PBEsol run on TiSnS4 [Imma], -4.5% biaxial strain in the (001) plane, other dimensions held finished: energy relative to the unstrained cell = 30.55 meV/atom, mean in-plane stress, positive in tension = -5.634 GPa
PET-OMAD-S (machine-learned potential) run on WAs [I41md] finished: volume = 16 Å³/atom
CHGNet 0.3.0 (machine-learned potential) run on zinc-blende InSb [F-43m, #216], under uniaxial strain of +1% in the [001] direction finished: energy relative to the unstrained cell = -0.010 meV/atom, uniaxial stress, positive in tension = -0.007 GPa
HSE06@PBE run on WSnO5 [Pc, #7] finished: calculated band gap = 2.5 eV
PET-MAD-S 1.6 (machine-learned potential) run on AlGaAsSb [Pmm2, #25], keeping the GaAlPSb lattice finished: lowest optical phonon at the zone centre (negative if imaginary) = 67.84 cm⁻¹
AM05 run on SnSi4Ge5 [R3m], -1% biaxial strain in the (0001) plane finished: density of states within about 0.2 eV of the Fermi level = 0.066 states/eV per atom
SevenNet-l3i5 (machine-learned potential) run on ordered Mg0.5Cd0.5S [P3m1, #156], 4 GPa finished: volume = 23 Å³/atom
PBE+D3(BJ) run on AlB3As4 [Pmm2, #25], 1.5 GPa finished: lattice constant a = 3.505 Å, lattice constant b = 6.689 Å, lattice constant c = 6.247 Å, density = 4.072 g/cm³, mean distance to the nearest neighbour = 2.005 Å, mean distance from the As site to its first shell of neighbours = 2.007 Å
HSE06@PBE run on Hf2BaSrO6 [P4/mmm, #123] finished: calculated band gap = 5.5 eV
PBE run on ordered W0.5Mo0.5Se2, 2D sheet, in-plane εxx = εyy = -2% finished: lowest optical phonon at the zone centre (negative if imaginary) = 105.2 cm⁻¹
PBE run on NiCoO2 [R-3m, #166], (0001) plane strained biaxially by -3.6%, remaining dimensions unchanged finished: magnetic moment = 0.2 μB/atom
PBE run on ordered Ga0.6Al0.4As [I-4m2, #119] finished: lowest optical phonon at the zone centre (negative if imaginary) = 61.10 cm⁻¹
PET-OMat-S (machine-learned potential) run on MgCd2S3 [P3m1, #156], (0001) in-plane biaxial strain of +3.6% finished: volume = 26 Å³/atom
r2SCAN run on GeHfO4 [P21/c, #14] finished: transverse speed of sound in a polycrystal = 3.861 km/s, elastic Debye temperature = 578.3 K
PBE+D3(BJ) run on TaW2MoS8 [Pmm2], +2.25% shear strain between [100] and [001] finished: density of states within about 0.4 eV of the Fermi level = 0.218 states/eV per atom, energy relative to the unstrained cell = 2.428 meV/atom, shear stress = 1.981 GPa
PBE+D3(BJ) run on MoW2S3Se3 [Cm, #8], (001) plane strained biaxially by +1.5%, remaining dimensions unchanged finished: mean distance to the nearest neighbour = 2.457 Å, shortest distance from S to its first shell of neighbours = 2.413 Å, longest distance from S to its first shell of neighbours = 2.429 Å
PBEsol run on rock-salt HfN, (001) in-plane biaxial strain of -1% (remark: without LO-TO splitting) finished: highest zone-center phonon = 541 cm-1
PBE run on ordered Cd0.75Zn0.25Se [Cm, #8] finished: volume = 28 Å³/atom
PBE run on MnSr2Ge3 [Pnnm, #58] finished: formation energy = -0.4 eV/atom
PBE run on SnPd3 [Pmmn, #59] finished: volume = 17 Å³/atom [expt.: SnPd3 (Pm-3m): volume = 15.71 Å³/atom (diffraction)]
r2SCAN run on ordered Cd0.5Hg0.5S [Cm, #8] finished: volume = 26 Å³/atom
r2SCAN run on Pt5Ba [P6/mmm, #191], (0001) in-plane biaxial strain of +0.75% finished: density of states within about 0.2 eV of the Fermi level = 0.577 states/eV per atom, energy relative to the unstrained cell = 1.342 meV/atom, mean in-plane stress, positive in tension = 1.573 GPa
PET-OMAD-S (machine-learned potential) run on Ge2SiN4 [I-42d, #122], (100) in-plane biaxial strain of -0.75% finished: volume = 11 Å³/atom
SCAN run on fct PtFe, (001) in-plane biaxial strain of +0.5% finished: volume = 14 Å³/atom [expt.: unstrained PtFe (P4/mmm): volume = 13.70 Å³/atom (diffraction)]
PBE run on NbTi3O8 [P2/m, #10] finished: density = 4.579 g/cm³, mean distance to the nearest neighbour = 1.984 Å, lattice constant a = 4.707 Å, lattice constant b = 2.982 Å, lattice constant c = 9.418 Å, β of the conventional cell = 90.58 °
MACE-MPA-0 (machine-learned potential) run on Ti2HfSr3O9 [P-3m1, #164] finished: shear modulus (Hill average) = 100.7 GPa, Young's modulus (Hill average) = 251.6 GPa, elastic constant C11 = 303.2 GPa, elastic constant C12 = 102.1 GPa, elastic constant C13 = 103.2 GPa, elastic constant C33 = 281.7 GPa
PBE run on AlScP2 [P3m1, #156], 1 GPa finished: static dielectric constant = 13
PBEsol run on Hf3MoN2 [Amm2], +2.4% uniaxial strain along [001] finished: volume = 14 Å³/atom
PBEsol run on ScInN2 [P3m1], +1.5% biaxial strain in the (0001) plane finished: lowest optical phonon at the zone centre (negative if imaginary) = 128.5 cm⁻¹, mean electronic relative permittivity = 7.101
LDA run on HfSi2GeO8 [P-1, #2], 12 GPa finished: calculated band gap = 2.9 eV
PET-MAD-S 1.6 (machine-learned potential) run on Cd3PSb [Pmm2, #25] finished: bulk modulus = 46 GPa
optB88-vdW run on PtCu2Al3 [Fmm2] finished: density of states within about 0.2 eV of the Fermi level = 0.351 states/eV per atom